{"compound": "CClN2Sm", "space_group": "P21/m, monoclinic", "method": "r2SCAN meta-GGA", "volume [Å³/atom]": 14.9}
{"compound": "Sr29Pb2La2Cr31O128", "space_group": "I-4", "method": "GGA-PBEsol", "volume [Å³/atom]": 13.7}
{"compound": "AlCo2Fe5", "space_group": "Pmma, orthorhombic", "method": "r2SCAN meta-GGA", "volume [Å³/atom]": 11.8}
{"compound": "Hf6CN5", "space_group": "C2/m", "method": "r2SCAN meta-GGA", "volume [Å³/atom]": 11.8}
{"compound": "Na3Se4V", "space_group": "P-421c, tetragonal", "method": "r2SCAN+rVV10", "volume [Å³/atom]": 24.2}
{"compound": "Au24Ba11CsTh4Zn8", "space_group": "P6/mmm, hexagonal", "method": "r2SCAN meta-GGA", "volume [Å³/atom]": 27.1}
{"compound": "BeFe14Zn", "space_group": "P4/mmm, tetragonal", "method": "r2SCAN meta-GGA", "volume [Å³/atom]": 11.6}
{"compound": "Au11Mg6ReSc6Sn12", "space_group": "Pm, monoclinic", "method": "r2SCAN meta-GGA", "volume [Å³/atom]": 22.5}
{"compound": "Zn2Ge3O8", "space_group": "Pmn21", "method": "r2SCAN meta-GGA", "volume [Å³/atom]": 10.0, "experiment": "Zn2Ge3O8 (P4332): volume 10.65 Å³/atom (diffraction)"}
{"compound": "InN2Ta", "space_group": "Pbca, orthorhombic", "method": "r2SCAN meta-GGA", "volume [Å³/atom]": 17.6}
{"compound": "Ni2Zn3Zr", "space_group": "Imm2, orthorhombic", "method": "r2SCAN meta-GGA", "volume [Å³/atom]": 13.8}
{"compound": "Ta2Co5Ir", "space_group": "P4/mmm", "method": "r2SCAN meta-GGA", "volume [Å³/atom]": 12.5}
{"compound": "NiP6Ru", "space_group": "C2/m, monoclinic", "method": "r2SCAN meta-GGA", "volume [Å³/atom]": 15.5}
{"compound": "K2O3Si", "space_group": "Cmcm, orthorhombic", "method": "HSE06 hybrid DFT", "volume [Å³/atom]": 16.8, "experiment": "K2O3Si (P21/c): volume 16.80 Å³/atom (diffraction)"}
{"compound": "AuC8Ca2", "space_group": "R-3m, rhombohedral", "method": "r2SCAN meta-GGA", "volume [Å³/atom]": 14.2}
{"compound": "C5Ga2NaTa6", "space_group": "P3m1, trigonal", "method": "r2SCAN meta-GGA", "volume [Å³/atom]": 13.6}
{"compound": "Ag31S16Tl", "space_group": "Imm2, orthorhombic", "method": "r2SCANh", "volume [Å³/atom]": 20.9}
{"compound": "O3SrTc", "space_group": "Pnma, orthorhombic", "method": "HSE06 hybrid DFT", "volume [Å³/atom]": 12.3}
{"compound": "Ge2S6Sc7", "space_group": "Fm-3m, cubic", "method": "r2SCAN meta-GGA", "volume [Å³/atom]": 19.8}
{"compound": "AlCo8Ga3Ta4", "space_group": "I4/mmm, tetragonal", "method": "r2SCAN meta-GGA", "volume [Å³/atom]": 12.9}
{"compound": "AsO8Pr2V", "space_group": "I-4m2, tetragonal", "method": "r2SCAN+rVV10", "volume [Å³/atom]": 14.6}
{"compound": "HfS3Sn", "space_group": "Pnma, orthorhombic", "method": "r2SCAN+rVV10", "volume [Å³/atom]": 29.2}
{"compound": "BiOSc2", "space_group": "P4/nmm, tetragonal", "method": "r2SCAN+rVV10", "volume [Å³/atom]": 18.5}
{"compound": "Mn4Pd2Ge3", "space_group": "Amm2", "method": "r2SCAN meta-GGA", "volume [Å³/atom]": 15.5}